DFT-PBE run on SnZrCa2O6 [No. 123] finished: mean atomic volume = 13.7 Å3/atom
r²SCAN+SOC run on IrLaGe [No. 109] finished: density of electronic states g(E) within roughly 0.2 eV on either side of the Fermi level = 0.469 states/eV per atom
DFT-PBE run on Al2MnNi [P4/mmm], -3% biaxial strain in the (100) plane finished: density of electronic states g(E) within roughly 0.2 eV on either side of the Fermi level = 0.470 states/eV per atom, average Fermi velocity = 4.343 10⁵ m/s, spin polarization around the Fermi energy = -19.10 %, largest single-site spin moment (m_max) = 2.115 Bohr magnetons, energy difference ΔE with respect to the unstrained lattice = 18.56 meV atom⁻¹, average in-plane normal stress (+ tensile, − compressive) = -7.531 GPa
DFT-PBEsol run on Mo5Nb2 [No. 69], -1% uniaxial strain along [100] finished: mean atomic volume = 15.8 Å3/atom
DFT-PBE run on MgGeO3 [No. 8] finished: softest optical mode frequency at q = 0 (negative if unstable) = 99.03 cm^-1
MEAM (force field) run on Fe6CoMn [No. 166] finished: mean atomic volume = 11.7 Å3/atom
DFT-PBE run on SiSn [No. 8], -3% uniaxial strain along [010], other dimensions held finished: density of electronic states g(E) within roughly 0.2 eV on either side of the Fermi level = 0.095 states/eV per atom
LAK run on ZrSrO3 [No. 221], on the lattice of SrTiO3 (remark: doubtful) finished: hole effective mass (harmonic mean over directions) = 0.569 m_0
SevenNet-l3i5 (machine-learned potential) run on Zn13K [No. 226] finished: heat of formation = -0.07 eV per atom
MACE-MPA-0 (machine-learned potential) run on SnSi3Ge4 [No. 215], +2% biaxial strain in the (001) plane, other dimensions held (remark: without LO-TO splitting) finished: highest-frequency Γ mode without LO–TO splitting = 281 cm^-1
DFT-r2SCAN run on face-centered cubic Pd finished: bulk modulus B = 185 GPa [experiment: bulk modulus = 189 GPa (fcc, 293 K, adiabatic)]
LDA (VWN) run on O3-CoNaO2 [No. 166], at 20 GPa finished: hole effective mass (harmonic mean over directions) = 3.288 m_0
r²SCAN+rVV10 run on Li2SiO3 [No. 36] finished: mean atomic volume = 9.6 Å3/atom [experiment: volume = 9.83 Å³/atom (298 K, diffraction)]
DFT-PBE run on AuSbS2 [No. 12], at 0.5 GPa finished: mean atomic volume = 21.8 Å3/atom
SevenNet-0 (machine-learned potential) run on Ag2InN2I [I-4m2] finished: mean atomic volume = 18.2 Å3/atom
DFT-PBEsol run on KClF2 [R-3m] finished: electron effective mass = 1.75 m_0
DFT-r2SCAN run on Al2NP [No. 156], at 5 GPa finished: softest optical mode frequency at q = 0 (negative if unstable) = 80.78 cm^-1
LAK run on Pb2TiZr [No. 51], +3% uniaxial strain along [100], other dimensions held finished: density of electronic states g(E) within roughly 0.2 eV on either side of the Fermi level = 0.401 states/eV per atom
DFT-PBEsol run on Ti4TaC5 [No. 166], -1.5% biaxial strain in the (0001) plane finished: out-of-plane strain ε⊥ for the (0001) orientation = 0.883 %
PET-OMat-S (machine-learned potential) run on Co12FeMn3 [No. 123] finished: softest optical mode frequency at q = 0 (negative if unstable) = 110.3 cm^-1
HSEsol run on zinc-blende AlP [No. 216], -1.5% uniaxial strain along [110] finished: computed band gap = 2.08 eV [experiment: unstrained AlP (zincblende, F-43m): band gap = 2.43 eV (300 K, indirect)]
DFT-PBE run on Ni2PdPtSi4 [No. 6], -2.4% biaxial strain in the (010) plane finished: lattice constant a = 5.274 Å, unit-cell edge length b = 3.569 Å, unit-cell edge length c = 5.765 Å, mass density = 8.129 g cm⁻³, average nearest-neighbor distance = 2.340 Å, minimum first-shell distance around Si = 2.278 Å
DFT-PBEsol run on In2Ni3Cu3Sb2 [No. 25], -1.2% biaxial strain in the (001) plane finished: lattice constant a = 4.130 Å, unit-cell edge length b = 5.154 Å, unit-cell edge length c = 7.404 Å, mass density = 8.851 g cm⁻³, average nearest-neighbor distance = 2.479 Å, minimum first-shell distance around In = 2.581 Å
PBE+D3(BJ) run on Pt2Hf2SSe7 [No. 156], +1.5% biaxial strain in the (0001) plane finished: mean atomic volume = 22.6 Å3/atom